1. TiBr2 (P-3m1, No. 164): vdW-DF2 atomic volume 28.8 Å³ per atom
2. ilmenite (FeTiO3): PBE0 theoretical smallest valence-to-conduction band separation at the same k-point 3.21 eV
3. Ag4V2O7 (Pbca, No. 61): r²SCAN ΔEf -1.47 eV per atom
4. Y-123 (Ba2YCu3O7): vdW-DF2 a-axis lattice constant 3.888 Å, cell length b 4.018 Å, lattice parameter c 12.108 Å [expt.: a = 3.821, b = 3.885, c = 11.676 Å (diffraction, on the paper's own axes)]